Heusler TbPd2Sn, (331) slab by r2SCAN meta-GGA => workfunction 3.29 eV
Pd8Au2Tl (space group C2/m), (010) slab by r2SCAN meta-GGA => workfunction 4.95 eV
BaCu2Sb2 (space group P4/nmm), (111) surface by r2SCAN meta-GGA => workfunction 3.76 eV
Zr2PtAl3 (space group R-3m), (21-31) slab by r2SCAN meta-GGA => workfunction 3.91 eV
AlB2-type LuB2 (space group P6/mmm), (11-22) surface by r2SCAN meta-GGA => workfunction 3.39 eV
Hf4NiGe4 (space group C2/m), (11-2) slab, spin polarisation off by DFT (PBEsol) => workfunction 4.43 eV
Mg2TiIr3 (space group P-3m1), (10-13) slab by r2SCAN meta-GGA => workfunction 4.36 eV
ZnTi4N3 (space group P63/mmc), (10-12) slab by DFT-LDA => workfunction 3.50 eV
PrPt3Cu2 (space group P6/mmm), (20-21) slab by r2SCAN meta-GGA => workfunction 4.18 eV
TiTe5 (space group Cmcm), (010) surface by r2SCAN+D4 => workfunction 4.48 eV
Y3SnSe2 (space group C2/m), (10-1) surface by r2SCAN meta-GGA => workfunction 3.22 eV
pyrite-type PtSb2, (211) slab by r2SCAN meta-GGA => workfunction 4.79 eV
Fe3NiSi (space group P213), (100) slab by r2SCAN meta-GGA => workfunction 4.42 eV
MgZn2-type ZrTc2, (0001) slab by r2SCAN meta-GGA => workfunction 3.02 eV
2H-TaSe2, (0001) slab by vdW-DF3-opt2 => workfunction 5.64 eV; vs measured: TaSe2 (P63/mmc): work function = 5.5 eV (film, 4 layers, in-situ ultraviolet photoemission)
Pd5BiAs (space group R-3), (11-20) slab by r2SCAN meta-GGA => workfunction 4.59 eV